First-principles data

Task: estimate the r2SCAN result for LaBr2I (Cmcm).
Answer: bulk modulus 16 GPa

Q: What does PBEsol give for RbYTe2 (P-3m1)?
A: The hole mass (harmonic mean over directions) is 0.314 m_e, the shear modulus (Hill average) is 16.76 GPa, the Young's modulus (Hill average) is 42.31 GPa, the elastic constant C11 is 51.00 GPa and the elastic constant C12 is 19.49 GPa.

Task: estimate the PBEsol result for tetragonal Fe2BaC2 (I4/mmm, #139) (remark: without LO-TO splitting).
Answer: highest zone-center phonon frequency 628 cm⁻¹

Task: estimate the r2SCAN result for monoclinic Bi3K3Te2SSe3 (Cm, #8).
Answer: formation energy -0.84 eV per atom

Task: estimate the HSE06 result for tetragonal B2CSe (I-42d, #122) (at 5 GPa).
Answer: calculated smallest direct gap 1.561 eV

Q: What does PET-OMAD-S (machine-learned potential) give for PtCu2Al (P4/mmm) (remark: without LO-TO splitting)?
A: The highest zone-center phonon frequency is 278 cm⁻¹.

Task: estimate the HISS result for Ru3PtCu2Al6 (I4mm).
Answer: calculated band gap 0.00 eV

Measurements on MgTe (P63mc) at ambient pressure find a volume of 33.00 Å³/atom (diffraction).
Q: What does PET-OMat-S (machine-learned potential) give for NaCl-type magnesium telluride (at 2 GPa)?
A: The volume is 25.7 Å³ per atom.

Q: What does PBEsol give for triclinic Al4S2TeSe3 (P1, #1)?
A: The bulk modulus is 29 GPa.

Q: What does PBEsol give for rhombohedral Zn7S3SeTe3 (R3m, #160)?
A: The lowest optical phonon at the zone centre (negative if imaginary) is 26.18 cm⁻¹.

Measurements on Nb2TiMo (alloy, Im-3m) find a Debye temperature of 322 K (calorimetric, T^3 term of low-temperature heat capacity).
Task: estimate the MACE-MPA-0 (machine-learned potential) result for Nb2TiMo (Cmm2).
Answer: shear modulus (Hill average) 33.41 GPa, Young's modulus (Hill average) 93.78 GPa, Poisson's ratio (Hill average) 0.404, longitudinal speed of sound in a polycrystal 5.109 km/s, transverse speed of sound in a polycrystal 2.055 km/s and elastic Debye temperature 267.9 K

Q: What does PBEsol give for tetragonal Ir2HfY (P4/mmm, #123)?
A: The resistivity at 300 K is 21.7 μΩ cm.

Q: What does r2SCAN+D3(BJ) give for monoclinic ordered InSe0.5S0.5 (P2/m, #10)?
A: The density is 5.023 g/cm³, the mean distance to the nearest neighbour is 2.555 Å, the lattice constant a is 6.837 Å, the lattice constant b is 3.955 Å, the lattice constant c is 8.614 Å and the β of the conventional cell is 104.8 °.

Q: What does r2SCAN give for rhombohedral GaV2C (R3m, #160)?
A: The formation energy is -0.60 eV per atom.

Task: estimate the BEEF-vdW result for rhombohedral Ag3BaSi (R3m, #160).
Answer: formation energy -0.16 eV per atom

Q: What does r2SCAN give for monoclinic MnAgO2 (C2/m, #12) (remark: not the ground state)?
A: The lowest optical phonon at the zone centre (negative if imaginary) is 79.89 cm⁻¹.

Task: estimate the HSE06 result for monoclinic Ni2Pt2Fe (C2/m, #12).
Answer: net magnetic moment 1.06 μB per atom

Task: estimate the LDA result for tetragonal Al2Rh3Mo (P4/mmm, #123).
Answer: density of states within about 0.2 eV of the Fermi level 0.381 states/eV per atom

Task: estimate the HSE06 result for orthorhombic Al4Zn2La2SiGe (Amm2, #38).
Answer: volume 19.8 Å³ per atom

Task: estimate the HISS result for monoclinic In3Cd3P3SeS2 (Cm, #8).
Answer: hole mass (harmonic mean over directions) 0.242 m_e, shear modulus (Hill average) 28.86 GPa, Young's modulus (Hill average) 75.87 GPa, highest zone-centre vibration of the computed cell 364.6 cm⁻¹, energy of mixing from CdInPS and CdInPSe in the R3m structure 0.066 meV/atom and Poisson's ratio (Hill average) 0.315

Task: estimate the r2SCAN result for orthorhombic PdPtTa2 (Cmmm, #65).
Answer: formation energy -0.49 eV per atom

Q: What does PET-OMat-S (machine-learned potential) give for CrFe4Co (F-43m)?
A: The shear modulus (Hill average) is 91.45 GPa, the Young's modulus (Hill average) is 222.0 GPa, the elastic constant C11 is 227.0 GPa, the elastic constant C12 is 80.24 GPa, the elastic constant C44 is 106.0 GPa and the Poisson's ratio (Hill average) is 0.213.

Task: estimate the Stillinger-Weber (force field) result for rhombohedral Cd7S2Se3Te2 (R3m, #160).
Answer: volume 28.5 Å³ per atom

Q: What does r2SCAN give for BaVO2H (P4/mmm)?
A: The net magnetic moment is 0.40 μB per atom.

Q: What does r2SCAN give for rhombohedral Au3Sc4 (R-3m, #166)?
A: The calculated band gap is 0.00 eV.

When CsICl2 (R-3m) is measured, the volume is 35.27 Å³/atom (diffraction).
Q: What does r2SCAN+D4 give for CsICl2 (R-3m)?
A: The volume is 35.4 Å³ per atom.

Task: estimate the PBEsol result for monoclinic Ba6SeSTe4 (C2/m, #12).
Answer: bulk modulus 35 GPa

Task: estimate the PBEsol result for rhombohedral SrBaSbCl (R3m, #160).
Answer: bulk modulus 23 GPa

Task: estimate the HSE03 result for N3SO2F (Cc) (at 1.5 GPa).
Answer: calculated smallest direct gap 5.820 eV

In the lab, Mg0.5Zn0.5O (alloy, P63mc) shows a band gap of 4.5 eV (film).
Q: What does DD-RSH-CAM give for hexagonal ordered Mg0.5Zn0.5O (P-6m2, #187)?
A: The calculated band gap is 4.58 eV.

Task: estimate the PBEsol result for HfMoGe (Pnma) (+4.5% biaxial strain in the (100) plane).
Answer: density of states within about 0.4 eV of the Fermi level 0.515 states/eV per atom, energy relative to the unstrained cell 61.83 meV/atom and mean in-plane stress, positive in tension 12.26 GPa

Task: estimate the TPSSh result for monoclinic nickel metavanadate (C2/m, #12).
Answer: largest spin moment on one atom 1.610 μB